With r2SCAN, we obtain for CsTl2Cl3 (space group P-3m1) a calculated band gap of 3.9 eV.
With PBEsol, we obtain for ErSc3O6 (space group Ibca) (remark: without LO-TO splitting) a highest zone-center phonon frequency of 648 cm⁻¹.
Calculations on Ho2ScTaO7 (space group Imma) with r2SCAN (remark: without LO-TO splitting) yield a highest zone-center phonon frequency of 909 cm⁻¹.
Calculations on NiAlSi (space group F-43m) with PBEsol yield a resistivity at 300 K of a square wire 8 nm wide of 14.8 μΩ cm and a product of density and phonon-limited resistivity at 300 K of 30.0 μΩ cm g/cm³.
With r2SCAN, we obtain for SrIn2 (space group Imma) a density of 5.87 g/cm³, an energy above competing phases of 24 meV/atom, a cohesive energy of 2.79 eV/atom and a states at Fermi level of 0.28 per eV per atom.
In experiments on Cu2ZnSiTe4 (tetragonal, I-42m), the band gap is 1.47 eV. With r2SCAN, we obtain for kesterite-type Cu2ZnSiTe4 a calculated band gap of 0.7 eV.
With PBE, we obtain for PdGaO2 (space group R-3m) a lowest plasma frequency of any direction of 1.09 eV, a highest plasma frequency of any direction of 4.41 eV, a root-mean-square Fermi velocity of 6.76 10⁵ m/s, a resistivity times mean free path of 25.1 10⁻¹⁶ Ω m², a resistivity times mean free path, along the best axis of 17.2 10⁻¹⁶ Ω m² and a resistivity times mean free path, along the worst axis of 279.6 10⁻¹⁶ Ω m².
With PBEsol, we obtain for the Sr-Mg-Hg compound SrMg3Hg (space group No. 129) a formation energy of -0.3 eV per atom.
Experiment gives Ba3GaS4Cl (Pnma) a volume of 27.44 Å³/atom (153 K, diffraction). With r2SCAN+rVV10, we obtain for Ba3GaS4Cl (space group No. 140) a volume of 27 Å³ per atom.
With r2SCAN, we obtain for Re3BeAlSi4 (space group C2) a net magnetic moment of 0.0 μB per atom.
With the RPA on formation and cohesion (on r2SCAN's orbitals), we obtain for Li2Mg2In (space group R3m) a formation energy by the RPA of -0.17 eV per atom and a cohesive energy by the RPA of 1.79 eV per atom.
With HSE06, we obtain for RbYSe4 (space group P4/nbm) a calculated band gap of 1.2 eV.